Calculated properties

Crystal  Space group  System  experimental value  Theory  Remark  Result
orthorhombic Ta2TiGe6  C222, No. 21  uniaxially strained by +0.8% along [001]  -  DFT-r2SCAN  -  a-axis lattice constant 4.929 angstrom; lattice parameter b 8.558 angstrom; cell parameter along the c axis 6.820 angstrom; volumetric mass density 9.762 g/cm3; mean nearest-neighbour distance 2.671 angstrom; d_min(Ge–first shell) 2.662 angstrom
tetragonal InZn2Y2  P4/mbm, No. 127  -  -  DFT-r2SCAN  -  a-axis lattice constant 7.220 angstrom; cell parameter along the c axis 4.350 angstrom; volumetric mass density 6.201 g/cm3; mean nearest-neighbour distance 2.784 angstrom
triclinic CsGeTaS5  P-1, No. 2  -  a = 7.012, b = 7.202, c = 9.267 Å (cell quoted from ICSD entry 417875, on the paper's own axes), density 4.363 g/cm³ (triclinic, calculated from X-ray cell)  DFT-r2SCAN  -  a-axis lattice constant 7.086 angstrom; lattice parameter b 7.475 angstrom; cell parameter along the c axis 9.418 angstrom; volumetric mass density 4.128 g/cm3; mean nearest-neighbour distance 2.417 angstrom; d_min(S–first shell) 2.191 angstrom
orthorhombic LiSbS2  Pnma, No. 62  3 GPa  -  DFT-HSE06  -  a-axis lattice constant 5.771 angstrom; lattice parameter b 3.800 angstrom; cell parameter along the c axis 14.91 angstrom; volumetric mass density 3.915 g/cm3; mean nearest-neighbour distance 2.390 angstrom; ⟨d_NN⟩ (Li site, 4-fold coordination) 2.397 angstrom
cubic Pd2Si  Fm-3m, No. 225  -  Pd2Si (hexagonal): density 9.462 g/cm³ (large cell with 96 formula units, X-ray density)  DFT-PBEsol  -  a-axis lattice constant 5.658 angstrom; volumetric mass density 8.836 g/cm3; mean nearest-neighbour distance 2.450 angstrom
alpha-Al2SrO4  -  biaxially strained by -1.5% in the (100) plane  Al2SrO4 (P21): a = 8.444, b = 8.822, c = 5.16 Å (298 K, powder diffraction, on the paper's own axes)  DFT-r2SCAN  -  a-axis lattice constant 5.227 angstrom; lattice parameter b 8.681 angstrom; cell parameter along the c axis 8.325 angstrom; volumetric mass density 3.622 g/cm3; mean nearest-neighbour distance 1.857 angstrom; d_min(O–first shell) 1.741 angstrom
hexagonal In9Ir2Sr  P6/mmm, No. 191  biaxially strained by -1.2% in the (11-20) plane  -  DFT-r2SCAN  -  a-axis lattice constant 8.878 angstrom; cell parameter along the c axis 4.204 angstrom; volumetric mass density 8.616 g/cm3; mean nearest-neighbour distance 2.833 angstrom; d_min(Sr–first shell) 3.743 angstrom; longest center-to-vertex distance in the Sr coordination polyhedron 4.513 angstrom
tetragonal Ga2Rh4VMg  P4/mmm, No. 123  -  -  DFT-PBEsol  -  a-axis lattice constant 4.247 angstrom; cell parameter along the c axis 6.023 angstrom; volumetric mass density 9.571 g/cm3; mean nearest-neighbour distance 2.589 angstrom
CoNiCuAl2  P3m1  at 9 GPa  -  DFT-r2SCAN  -  a-axis lattice constant 3.853 angstrom; cell parameter along the c axis 4.773 angstrom; volumetric mass density 6.362 g/cm3; mean nearest-neighbour distance 2.334 angstrom; d_min(Cu–first shell) 2.367 angstrom; longest center-to-vertex distance in the Cu coordination polyhedron 2.739 angstrom
Sc2PtCu2  I4/mmm  -  -  DFT-r2SCAN  doubtful: the k-mesh, or the interpolation on it, may be too coarse  a-axis lattice constant 3.321 angstrom; cell parameter along the c axis 14.52 angstrom
C8H14O4  P1  +1% biaxial strain in the (010) plane  -  rVV10  -  a-axis lattice constant 5.641 angstrom; lattice parameter b 6.101 angstrom; cell parameter along the c axis 6.569 angstrom; volumetric mass density 1.366 g/cm3; mean nearest-neighbour distance 1.104 angstrom; d_min(C–first shell) 1.098 angstrom
hexagonal PdCaO3  P6_3/mmc, No. 194  -  -  DFT-HSE06  -  a-axis lattice constant 5.267 angstrom; cell parameter along the c axis 5.269 angstrom; volumetric mass density 5.103 g/cm3; mean nearest-neighbour distance 2.111 angstrom; d_min(O–first shell) 1.980 angstrom; longest center-to-vertex distance in the O coordination polyhedron 1.980 angstrom